Computed values

We ran DFT (r2SCAN) on β-Nb2N [P-31m] and found that its atomic volume is 13.5 Å³ per atom. When alpha-sodium manganese dioxide [C2/m] is calculated with DFT (r2SCAN), the atomic volume is 10.7 Å³ per atom. Experiment gives it a volume of 10.70 Å³/atom (diffraction). We ran DFT (r2SCAN) on LaPdGa [Pnma] and found that its atomic volume is 21.7 Å³ per atom. We ran DFT (r2SCAN) on thallium(I) borohydride (TlBH4) [F-43m] and found that its atomic volume is 13.0 Å³ per atom.